ZnGeN2 in Pna21, on the lattice of ZnSiN2 by PBE → mean electron mass 0.22 m_e
AlVScAs in Pm, +1.12% shear strain between [100] and [010] by PBEsol → mean distance to the nearest neighbour 2.557 Å, shortest distance from V to its first shell of neighbours 2.620 Å, longest distance from V to its first shell of neighbours 2.907 Å
AlIn2P2As in P3m1 by PBE (remark: doubtful) → mean electronic relative permittivity 11.15
LiBGeO4 in I-4 by PBE → energy of formation -2.11 eV/atom
Cd4Mg2S5Se in P3m1 by PBE → hole mass (harmonic mean over directions) 0.491 m_e
Rb2Pd3Te4 in Fddd by PBE → hole mass (harmonic mean over directions) 0.750 m_e
Ti2NbMoO8 in C2/m, -1% biaxial strain in the (010) plane by PBE → net moment 0.17 μB/atom
CdSnSb2 in R3m, -1.5% biaxial strain in the (0001) plane by PBEsol → strain normal to the (0001) plane 1.278 %
Co9MoTa2 in R3m by EAM (force field) → volume 12.2 Å³/atom
HfF2I2 in Cmmm, +1.6% uniaxial strain along [100] by HSE06@PBE → calculated band gap 2.82 eV
MgGeN2 in R3m, +1% biaxial strain in the (0001) plane by PBE → lowest optical phonon at the zone centre (negative if imaginary) 156.9 cm⁻¹
Ga3AsSb2 in I-4m2, +2.4% uniaxial strain along [001] by r2SCAN → lowest optical phonon at the zone centre (negative if imaginary) 51.43 cm⁻¹
Bi2Sn2Ni3 in Cm, -3% biaxial strain in the (010) plane by PBEsol → longest distance from Bi to its first shell of neighbours 2.745 Å, strain normal to the (010) plane 2.986 %
orthorhombic MgSiN2, +1.2% uniaxial strain along [010] by PBEsol → lattice constant a 5.250 Å, lattice constant b 6.549 Å, lattice constant c 4.978 Å, density 3.121 g/cm³, mean distance to the nearest neighbour 1.829 Å, shortest distance from N to its first shell of neighbours 1.740 Å; vs experimental value: MgSiN2 (Pna21): a = 5.272, b = 6.473, c = 4.986 Å (300 K, time-of-flight neutron powder diffraction, on the paper's own axes); unstrained MgSiN2 (Pna21): density = 3140 kg/m³ (ceramic, 300 K)
Ag7Au in Pmm2 by EAM (force field) → lowest optical phonon at the zone centre (negative if imaginary) 46.58 cm⁻¹
Zr2N2S in P-3m1, +1.2% biaxial strain in the (11-20) plane by HSE06@PBE → calculated band gap 1.64 eV; vs experimental value: Zr2N2S (P63/mmc): optical gap = 2.9 eV (film, nanostructure, 99 nm, ellipsometry)
Sn4ZnMgO10 in Amm2, +1% biaxial strain in the (001) plane by rigid-ion Morse (force field) → volume 13.1 Å³/atom
Zn2Cd2S3Se in P3m1 by GLLB-SC → mean electron mass 0.16 m_e
Co8RhIr in P3m1, +1.5% biaxial strain in the (0001) plane by MACE-MPA-0 (machine-learned potential) → energy relative to the unstrained cell 7.743 meV/atom, mean in-plane stress, positive in tension 6.699 GPa
ZrTa3Si4 in Pmm2 by r2SCAN (remark: doubtful: it includes the strain energy of another functional's geometry) → energy of formation -0.28 eV/atom
HfZrN2 in P-6m2, -3% biaxial strain in the (0001) plane, other dimensions held by PBE (remark: doubtful) → mean Fermi velocity 5.028 10⁵ m/s
Mo3WS6Se2 in Pmm2 by GFN1-xTB (tight binding) (remark: doubtful: it relaxed to a cell whose proportions differ from the given one's by over 8%) → hole mass (harmonic mean over directions) 1.091 m_e, shear modulus (Hill average) 26.99 GPa, Young's modulus (Hill average) 69.18 GPa, Poisson's ratio (Hill average) 0.281
MoW3Se4Te4 in Pm, +2.4% uniaxial strain along [100] by LDA → mean electron mass 0.56 m_e
zinc-blende ZnSe in F-43m, -0.75% biaxial strain in the (110) plane by GW (G0W0@PBE) → calculated smallest direct gap 2.377 eV; vs experimental value: unstrained ZnSe (zincblende, F-43m): band gap = 2.7 eV (298 K)